Computed values

Ca2InNbO6 (space group P21/c)
functional: r2SCAN+D4
static dielectric constant: 26
expt.: Ca(In0.5Nb0.5)O3 (alloy, perovskite): static permittivity = 30 (ceramic, microwave frequency)

tetragonal scheelite BiVO<sub>4</sub>
functional: r2SCAN+D4
static dielectric constant: 66
expt.: BiVO4 (monoclinic scheelite): static permittivity = 68 (ceramic, at microwave frequency)

Sr<sub>2</sub>CuO<sub>2</sub>Cl<sub>2</sub> (space group #139)
functional: B3LYP
static dielectric constant: 11
expt.: static permittivity = 8.3 (quoted experimental value)

zincblende ZnTe
functional: r2SCANh
static dielectric constant: 10
expt.: static permittivity = 10.4 (cubic, 300 K)